When B2O10Pb4S (P21/c) is measured, the volume is 14.55 Å³/atom (294 K, diffraction).
Q: What does PBE0 give for B2O10Pb4S in P21/c?
A: The atomic volume is 15.1 Å³ per atom.

In experiments on GdPd (Cmcm), the volume is 22.41 Å³/atom (diffraction).
Task: estimate the optB88-vdW result for GdPd in Cmcm.
Answer: atomic volume 23.0 Å³ per atom

Measurements on AgZr (P4/nmm) find a volume of 19.85 Å³/atom (diffraction).
Q: What does r2SCAN-L give for B11 AgZr?
A: The atomic volume is 20.2 Å³ per atom.

Measurements on CaAl4O7 (C2/c) find a volume of 12.43 Å³/atom (diffraction).
Q: What does PET-OMATPES (a learned potential that was trained on r2SCAN), at its own relaxed structure and not DFT's give for CaAl4O7 in C2/c?
A: The atomic volume is 12.4 Å³ per atom.

Q: What does DFT-HSE06 give for Ag2Sc in I4/mmm?
A: The atomic volume is 18.9 Å³ per atom.

In experiments on CrN (Fm-3m), the volume is 8.92 Å³/atom (diffraction).
Q: What does r2SCAN0 give for rock-salt CrN in Fm-3m?
A: The atomic volume is 8.9 Å³ per atom.

In the lab, B3Ni4 (Pnma) shows a volume of 8.36 Å³/atom (diffraction).
Q: What does r2SCAN+D3 give for o-B3Ni4?
A: The atomic volume is 8.1 Å³ per atom.

Measurements on B8Cd12Ge17O58 (P-4) find a volume of 11.02 Å³/atom (293 K, diffraction).
Q: What does vdW-DF-cx give for B8Cd12Ge17O58 in P-4?
A: The atomic volume is 11.1 Å³ per atom.

When CdEr2S4 (Fd-3m) is measured, the volume is 24.42 Å³/atom (diffraction).
Q: What does vdW-DF-cx give for spinel CdEr2S4?
A: The atomic volume is 24.3 Å³ per atom.

Experiment gives GdPt (Pnma) a volume of 22.25 Å³/atom (diffraction).
Q: What does BLYP give for GdPt in Pnma?
A: The atomic volume is 24.2 Å³ per atom.

Q: What does DFT-r2SCAN give for Nb4AlC3 in P63/mmc?
A: The atomic volume is 13.0 Å³ per atom.

As measured, Sn2P2S6 (Pc) has a volume of 22.86 Å³/atom (diffraction).
Q: What does vdW-DF2 give for ferroelectric tin thiohypodiphosphate?
A: The atomic volume is 26.6 Å³ per atom.

As measured, UB4 (P4/mbm) has a volume of 9.96 Å³/atom (diffraction).
Q: What does PET-OMat (a learned potential that was trained on PBE), at its own relaxed structure and not DFT's give for UB4 in P4/mbm?
A: The atomic volume is 9.8 Å³ per atom.

Measurements on TiO2 (P42/mnm) find a volume of 10.39 Å³/atom (300 K, diffraction).
Q: What does PBE+D3 give for rutile titanium dioxide in P42/mnm?
A: The atomic volume is 10.5 Å³ per atom.

Measurements on MnO (Fm-3m) find a volume of 10.96 Å³/atom (diffraction).
Q: What does B3LYP give for rock-salt manganese(II) oxide in Fm-3m?
A: The atomic volume is 11.1 Å³ per atom.

Task: estimate the vdW-DF3-opt2 result for Bi2CdS4 in C2/m.
Answer: atomic volume 24.4 Å³ per atom